Task: estimate the GGA-PBEsol result for rock salt CTi (#225).
Answer: single-crystal elastic constant C44 175.2 GPa, Poisson's ratio ν$_{H}$ in the Hill approximation 0.212, polycrystalline longitudinal elastic wave velocity v$_{l}$ 10.21 km s⁻¹, speed of sound (shear waves, polycrystal) 6.168 km s⁻¹ and Debye characteristic temperature from elastic data 945.7 K
When it is measured, the C44 is 175 GPa (NaCl structure), the Poisson's ratio is 0.191 (NaCl type, 293 K), the longitudinal speed of sound is 10.03 km/s (298 K), the transverse speed of sound is 6.1 km/s (ceramic, 96% dense, pulse-echo ultrasonic) and the Debye temperature is 940 K (from elastic constants).

Q: What does PET-OMAD-S (machine-learned potential) give for GaHSiSr (#156)?
A: The single-crystal elastic constant C44 is 41.28 GPa, the Poisson's ratio ν$_{H}$ in the Hill approximation is 0.202, the polycrystalline longitudinal elastic wave velocity v$_{l}$ is 4.919 km s⁻¹, the speed of sound (shear waves, polycrystal) is 3.005 km s⁻¹ and the Debye characteristic temperature from elastic data is 376.7 K.

Task: estimate the PET-MAD-S 1.6 (machine-learned potential) result for GaHgO$_{2}$ (#194).
Answer: single-crystal elastic constant C44 7.85 GPa and Poisson's ratio ν$_{H}$ in the Hill approximation 0.369

Q: What does PET-OMAD-S (machine-learned potential) give for B$_{2}$NP (#115)?
A: The single-crystal elastic constant C44 is 229.1 GPa, the Poisson's ratio ν$_{H}$ in the Hill approximation is 0.172, the empirical-model Hv is 28.35 GPa, the polycrystalline longitudinal elastic wave velocity v$_{l}$ is 12.18 km s⁻¹, the speed of sound (shear waves, polycrystal) is 7.667 km s⁻¹ and the Debye characteristic temperature from elastic data is 1224 K.

Task: estimate the PET-OMAD-S (machine-learned potential) result for AgBaBi (#194).
Answer: single-crystal elastic constant C44 20.20 GPa, Poisson's ratio ν$_{H}$ in the Hill approximation 0.239, polycrystalline longitudinal elastic wave velocity v$_{l}$ 2.899 km s⁻¹, speed of sound (shear waves, polycrystal) 1.698 km s⁻¹ and Debye characteristic temperature from elastic data 176.4 K
Measurements on it find a Debye temperature of 173 K (single crystal, calorimetric, low-temperature Cp/T fit with T^3 and T^5 terms).

Task: estimate the GGA-PBEsol result for rock salt NTi (at 5 GPa).
Answer: single-crystal elastic constant C44 177.1 GPa, Poisson's ratio ν$_{H}$ in the Hill approximation 0.229, polycrystalline longitudinal elastic wave velocity v$_{l}$ 10.40 km s⁻¹, speed of sound (shear waves, polycrystal) 6.168 km s⁻¹ and Debye characteristic temperature from elastic data 972.7 K
Measurements on NTi (Fm-3m) at ambient pressure find a Poisson's ratio of 0.25, a longitudinal speed of sound of 9.4 km/s (Brillouin scattering) and a transverse speed of sound of 5.72 km/s (Brillouin scattering). Measurements on NTi (cubic, Fm-3m) at ambient pressure find a C44 of 170 GPa. Measurements on NTi (rock-salt (B1), Fm-3m) at ambient pressure find a Debye temperature of 636 K.

Task: estimate the GGA-PBEsol result for LaZn (#221).
Answer: single-crystal elastic constant C44 39.36 GPa, Poisson's ratio ν$_{H}$ in the Hill approximation 0.284, polycrystalline longitudinal elastic wave velocity v$_{l}$ 3.633 km s⁻¹, speed of sound (shear waves, polycrystal) 1.995 km s⁻¹ and Debye characteristic temperature from elastic data 226.2 K

Task: estimate the GGA-PBEsol result for NbP (I41md).
Answer: single-crystal elastic constant C44 113.8 GPa, Poisson's ratio ν$_{H}$ in the Hill approximation 0.257, polycrystalline longitudinal elastic wave velocity v$_{l}$ 7.388 km s⁻¹, speed of sound (shear waves, polycrystal) 4.224 km s⁻¹ and Debye characteristic temperature from elastic data 559.9 K
Experimentally, it has a C44 of 109 GPa (tetragonal non-centrosymmetric, single crystal, 77 K, ultrasound pulse-echo).

Q: What does PET-OMAD-S (machine-learned potential) give for AsBMo$_{2}$ (#187)?
A: The single-crystal elastic constant C44 is 184.7 GPa, the Poisson's ratio ν$_{H}$ in the Hill approximation is 0.241, the polycrystalline longitudinal elastic wave velocity v$_{l}$ is 6.855 km s⁻¹, the speed of sound (shear waves, polycrystal) is 4.005 km s⁻¹ and the Debye characteristic temperature from elastic data is 558.5 K.

Task: estimate the r2SCAN meta-GGA result for fcc H$_{2}$Sc.
Answer: single-crystal elastic constant C44 87.14 GPa, isotropically averaged Drude plasma energy 4.850 eV, direction-averaged ρλ 12.64 10⁻¹⁶ Ω m², Poisson's ratio ν$_{H}$ in the Hill approximation 0.203, polycrystalline longitudinal elastic wave velocity v$_{l}$ 8.348 km s⁻¹ and speed of sound (shear waves, polycrystal) 5.098 km s⁻¹

Q: What does GGA-PBEsol give for β-Sn (#141)?
A: The single-crystal elastic constant C44 is 22.15 GPa, the Hill-averaged shear modulus G$_{H}$ is 16.86 GPa, the Young's modulus (Voigt–Reuss–Hill average) is 46.08 GPa and the Poisson's ratio ν$_{H}$ in the Hill approximation is 0.366.
When Sn (I41/amd) is measured, the C44 is 22.03 GPa (β-Sn (white), 300 K), the shear modulus is 20 GPa, the Young's modulus is 50 GPa (β) and the Poisson's ratio is 0.33 (tetragonal, 298 K).

Task: estimate the PET-OMAD-S (machine-learned potential) result for AgIr$_{2}$Ti (#123).
Answer: single-crystal elastic constant C44 142.9 GPa, Poisson's ratio ν$_{H}$ in the Hill approximation 0.286, polycrystalline longitudinal elastic wave velocity v$_{l}$ 5.126 km s⁻¹, speed of sound (shear waves, polycrystal) 2.807 km s⁻¹ and Debye characteristic temperature from elastic data 381.4 K

Task: estimate the PET-OMAD-S (machine-learned potential) result for NiRuSi$_{2}$Zr (#119).
Answer: single-crystal elastic constant C44 91.72 GPa, Poisson's ratio ν$_{H}$ in the Hill approximation 0.295, polycrystalline longitudinal elastic wave velocity v$_{l}$ 6.436 km s⁻¹, speed of sound (shear waves, polycrystal) 3.471 km s⁻¹ and Debye characteristic temperature from elastic data 475.3 K

Task: estimate the DFT-LDA result for bcc Ba (at 1.5 GPa).
Answer: single-crystal elastic constant C44 13.69 GPa, Poisson's ratio ν$_{H}$ in the Hill approximation 0.269, polycrystalline longitudinal elastic wave velocity v$_{l}$ 2.175 km s⁻¹, speed of sound (shear waves, polycrystal) 1.223 km s⁻¹ and Debye characteristic temperature from elastic data 111.8 K
Experimentally, Ba (Im-3m) at ambient pressure has a C44 of 9.5 GPa (single crystal), a longitudinal speed of sound of 2080 m/s, or 2.08 km/s (295 K), a transverse speed of sound of 1160 m/s (295 K) and a Debye temperature of 110 K (low temperature). Experimentally, Ba (bcc, Im-3m) at ambient pressure has a Poisson's ratio of 0.28.

Q: What does GGA-PBEsol give for Cr (Im-3m)?
A: The single-crystal elastic constant C44 is 102.6 GPa, the Poisson's ratio ν$_{H}$ in the Hill approximation is 0.301, the polycrystalline longitudinal elastic wave velocity v$_{l}$ is 7.689 km s⁻¹, the speed of sound (shear waves, polycrystal) is 4.101 km s⁻¹ and the Debye characteristic temperature from elastic data is 611.2 K.
Experiment gives it a C44 of 99 GPa (bcc, 298 K), a Poisson's ratio of 0.207, a longitudinal speed of sound of 6.608 km/s (polycrystal, 293 K), a transverse speed of sound of 3980 m/s (A2 (bcc), 323 K) and a Debye temperature of 630 K (compiled low-temperature limit).

Q: What does GGA-PBE give for LaSe (#225) (on the lattice of LaS)?
A: The single-crystal elastic constant C44 is 12.99 GPa and the Poisson's ratio ν$_{H}$ in the Hill approximation is 0.344.

Q: What does PET-OMAD-S (machine-learned potential) give for AgAl (P-3m1)?
A: The single-crystal elastic constant C44 is 10.45 GPa, the Poisson's ratio ν$_{H}$ in the Hill approximation is 0.407, the polycrystalline longitudinal elastic wave velocity v$_{l}$ is 4.263 km s⁻¹, the speed of sound (shear waves, polycrystal) is 1.685 km s⁻¹ and the Debye characteristic temperature from elastic data is 224.4 K.

Task: estimate the GGA-PBEsol result for defect chalcopyrite CdGa$_{2}$S$_{4}$.
Answer: single-crystal elastic constant C44 34.14 GPa, Poisson's ratio ν$_{H}$ in the Hill approximation 0.267, polycrystalline longitudinal elastic wave velocity v$_{l}$ 4.194 km s⁻¹, speed of sound (shear waves, polycrystal) 2.366 km s⁻¹ and Debye characteristic temperature from elastic data 279.1 K
As measured, CdGa2S4 (phase not stated) has a Debye temperature of 394 K (100 K, calorimetric, effective value from heat capacity at the stated temperature).

Task: estimate the GGA-PBEsol result for rock salt SSc (#225) (at 5 GPa).
Answer: single-crystal elastic constant C44 37.11 GPa, Poisson's ratio ν$_{H}$ in the Hill approximation 0.283, polycrystalline longitudinal elastic wave velocity v$_{l}$ 7.514 km s⁻¹, speed of sound (shear waves, polycrystal) 4.135 km s⁻¹ and Debye characteristic temperature from elastic data 540.8 K

Q: What does PET-OMat-S (machine-learned potential) give for AlCuIrRu (#99)?
A: The single-crystal elastic constant C44 is 153.1 GPa, the Poisson's ratio ν$_{H}$ in the Hill approximation is 0.323, the polycrystalline longitudinal elastic wave velocity v$_{l}$ is 5.037 km s⁻¹, the speed of sound (shear waves, polycrystal) is 2.576 km s⁻¹ and the Debye characteristic temperature from elastic data is 361.3 K.

Task: estimate the GGA-PBEsol result for cubic F$_{2}$Sr.
Answer: single-crystal elastic constant C44 31.79 GPa, Poisson's ratio ν$_{H}$ in the Hill approximation 0.299, polycrystalline longitudinal elastic wave velocity v$_{l}$ 5.257 km s⁻¹, speed of sound (shear waves, polycrystal) 2.816 km s⁻¹ and Debye characteristic temperature from elastic data 371.6 K
As measured, it has a C44 of 31.28 GPa (fluorite, single crystal, 300 K, ultrasonic), a Poisson's ratio of 0.29 (cubic, polycrystal, 293 K), a longitudinal speed of sound of 5.21 km/s (fluorite, polycrystal), a transverse speed of sound of 2.92 km/s (fluorite) and a Debye temperature of 380 K (from elastic constants, ultrasonic elastic constants at low temperature).

Q: What does PET-OMat-S (machine-learned potential) give for MoP$_{3}$TaW (#156)?
A: The single-crystal elastic constant C44 is 181.1 GPa, the Poisson's ratio ν$_{H}$ in the Hill approximation is 0.235, the polycrystalline longitudinal elastic wave velocity v$_{l}$ is 6.215 km s⁻¹, the speed of sound (shear waves, polycrystal) is 3.659 km s⁻¹ and the Debye characteristic temperature from elastic data is 489.7 K.

Q: What does GGA-PBEsol give for zinc blende GaP (at 0.5 GPa)?
A: The single-crystal elastic constant C44 is 67.90 GPa, the Poisson's ratio ν$_{H}$ in the Hill approximation is 0.248, the polycrystalline longitudinal elastic wave velocity v$_{l}$ is 6.160 km s⁻¹, the speed of sound (shear waves, polycrystal) is 3.568 km s⁻¹ and the Debye characteristic temperature from elastic data is 434.6 K.
When GaP (F-43m) at ambient pressure is measured, the Poisson's ratio is 0.31 (single crystal), the longitudinal speed of sound is 6.32 km/s (298 K) and the transverse speed of sound is 3.75 km/s. When GaP (cubic, F-43m) at ambient pressure is measured, the Debye temperature is 460 K. When GaP (zincblende, F-43m) is measured, the C44 is 70.47 GPa (single crystal, 300 K, n-type, 1-8e16 cm-3).

Task: estimate the PET-OMAD-S (machine-learned potential) result for AlIn$_{2}$N$_{4}$Sc (#166).
Answer: single-crystal elastic constant C44 95.00 GPa, Poisson's ratio ν$_{H}$ in the Hill approximation 0.270, polycrystalline longitudinal elastic wave velocity v$_{l}$ 7.184 km s⁻¹, speed of sound (shear waves, polycrystal) 4.033 km s⁻¹ and Debye characteristic temperature from elastic data 598.4 K

Task: estimate the PET-OMAD-S (machine-learned potential) result for chernovite (AsO$_{4}$Y).
Answer: single-crystal elastic constant C44 60.73 GPa, Poisson's ratio ν$_{H}$ in the Hill approximation 0.313, polycrystalline longitudinal elastic wave velocity v$_{l}$ 6.604 km s⁻¹, speed of sound (shear waves, polycrystal) 3.444 km s⁻¹ and Debye characteristic temperature from elastic data 485.5 K

Q: What does GGA-PBEsol give for In$_{2}$LiRu (#225)?
A: The single-crystal elastic constant C44 is 77.42 GPa, the Poisson's ratio ν$_{H}$ in the Hill approximation is 0.315, the polycrystalline longitudinal elastic wave velocity v$_{l}$ is 4.499 km s⁻¹, the speed of sound (shear waves, polycrystal) is 2.338 km s⁻¹ and the Debye characteristic temperature from elastic data is 305.5 K.

Q: What does PET-OMat-S (machine-learned potential) give for Ag2Ga3 (P-3m1)?
A: The single-crystal elastic constant C44 is 6.34 GPa, the Poisson's ratio ν$_{H}$ in the Hill approximation is 0.439, the polycrystalline longitudinal elastic wave velocity v$_{l}$ is 3.244 km s⁻¹, the speed of sound (shear waves, polycrystal) is 1.071 km s⁻¹ and the Debye characteristic temperature from elastic data is 135.0 K.

Q: What does PET-OMAD-S (machine-learned potential) give for N$_{2}$TaV (#187)?
A: The single-crystal elastic constant C44 is 197.5 GPa, the Poisson's ratio ν$_{H}$ in the Hill approximation is 0.219, the polycrystalline longitudinal elastic wave velocity v$_{l}$ is 7.293 km s⁻¹, the speed of sound (shear waves, polycrystal) is 4.375 km s⁻¹ and the Debye characteristic temperature from elastic data is 678.3 K.

Q: What does PET-OMat-S (machine-learned potential) give for Mo$_{3}$Nb$_{2}$ (#166)?
A: The single-crystal elastic constant C44 is 95.18 GPa, the Poisson's ratio ν$_{H}$ in the Hill approximation is 0.343, the polycrystalline longitudinal elastic wave velocity v$_{l}$ is 5.862 km s⁻¹, the speed of sound (shear waves, polycrystal) is 2.864 km s⁻¹ and the Debye characteristic temperature from elastic data is 374.7 K.
Measurements on Nb0.4Mo0.6 (alloy, bcc, Im-3m) find a Debye temperature of 429.4 K (calorimetric).

Q: What does PET-OMAD-S (machine-learned potential) give for hexagonal delafossite CuO$_{2}$Sc?
A: The single-crystal elastic constant C44 is 6.31 GPa, the Poisson's ratio ν$_{H}$ in the Hill approximation is 0.399, the polycrystalline longitudinal elastic wave velocity v$_{l}$ is 6.298 km s⁻¹, the speed of sound (shear waves, polycrystal) is 2.587 km s⁻¹ and the Debye characteristic temperature from elastic data is 375.1 K.

Task: estimate the GGA-PBE result for TiAl2 (Fm-3m).
Answer: single-crystal elastic constant C44 7.72 GPa, Poisson's ratio ν$_{H}$ in the Hill approximation 0.446, polycrystalline longitudinal elastic wave velocity v$_{l}$ 5.377 km s⁻¹, speed of sound (shear waves, polycrystal) 1.673 km s⁻¹ and Debye characteristic temperature from elastic data 209.2 K

Q: What does MACE-MPA-0 (machine-learned potential) give for C$_{2}$NbTa (#187)?
A: The single-crystal elastic constant C44 is 39.79 GPa, the Poisson's ratio ν$_{H}$ in the Hill approximation is 0.376, the polycrystalline longitudinal elastic wave velocity v$_{l}$ is 6.260 km s⁻¹, the speed of sound (shear waves, polycrystal) is 2.792 km s⁻¹ and the Debye characteristic temperature from elastic data is 412.9 K.